First-principles data

Sc6CrIr5 (space group Immm) was studied in BLYP, where its net spin moment equals 0.3 μB per atom.
Sc2CrNi9 (space group P4/mmm) was studied in r2SCAN meta-GGA, where its heat of formation equals -0.2 eV atom⁻¹.
Cu2SiSe3 (space group Cc) ((010) biaxial strain, ε_∥ = -2.4%, ε_⊥ = 0) was studied in r2SCAN meta-GGA, where its mean nearest-neighbor separation equals 2.294 Å, its shortest Cu nearest-neighbour distance equals 2.349 Å and its longest Cu–neighbour distance in the first coordination sphere equals 2.403 Å.
CaScZn2Ge2 (space group P-3m1) was studied in MACE-MPA-0 (machine-learned potential), where its frequency of the lowest Γ-point optical mode (negative values denote imaginary frequencies) equals 53.31 cm^-1.
CsFe2Sb2 (space group I4/mmm) was studied in r2SCAN meta-GGA (remark: doubtful), where its atomic volume equals 26 Å³ per atom. In experiments on it, the volume is 24.62 Å³/atom (diffraction).
Within DFT (PBEsol), Ni5GaP (space group P4/mmm) (under biaxial strain of -2% in the (100) plane) is found to have a density of states within about 0.2 eV of the Fermi energy of 0.186 states/eV per atom, a strain energy of 9.926 meV per atom and an average in-plane stress (σ_xx + σ_yy)/2 (tensile > 0) of -7.104 GPa.
Within PBEsol+DMFT, BaNiSn3 (space group I4mm) is found to have a calculated band gap of 0.0 eV.
NaCuZrS3 (space group Cmcm) was studied in WC (remark: doubtful: it includes the strain energy of another functional's geometry), where its heat of formation equals -1.3 eV atom⁻¹.
inverse Heusler Fe2CoSi (space group F-43m) (+2% biaxial strain in the (001) plane) was studied in PBEsol+DMFT, where its largest screened d-shell local moment in the paramagnetic phase equals 2.396 μB and its instantaneous d-shell moment (maximum over sites) equals 2.644 μB.
ordered Sc0.8Ga0.2N (space group I4/m) was studied in DFT (PBEsol) (remark: doubtful), where its average electron effective mass equals 0.33 m₀.
Within r2SCAN meta-GGA, HfTiCu (space group P4/nmm) (under biaxial strain of +1.5% in the (110) plane) is found to have a density of states within about 0.2 eV of the Fermi energy of 0.494 states/eV per atom, a strain energy of 4.264 meV per atom and an average in-plane stress (σ_xx + σ_yy)/2 (tensile > 0) of 2.802 GPa.
Bi2SSeTe (space group Pm) was studied in HSE06+D3(BJ), where its calculated band gap equals 0.8 eV.
Within DFT-LDA, Zr2CoPtCu2Al2 (space group P-4m2) is found to have a density of states within about 0.2 eV of the Fermi energy of 0.672 states/eV per atom.
Within HSE06 hybrid DFT, ScRh4In3 (space group R-3m) (+6.75% [1-100]/[0001] shear strain) is found to have a strain energy of 17.20 meV per atom and a σ_shear of 5.016 GPa.
Within BEEF-vdW, ZrTa2Ti3Sn3 (space group Amm2) is found to have an atomic volume of 20 Å³ per atom.
Within MACE-MPA-0 (machine-learned potential), Ba3La6Fe2Co (space group P-31m) is found to have an elastic stiffness constant C11 of 32.31 GPa, an elastic stiffness constant C12 of 19.84 GPa, an elastic stiffness constant C13 of 10.14 GPa, an elastic stiffness constant C33 of 26.83 GPa and an elastic stiffness constant C44 of 1.99 GPa.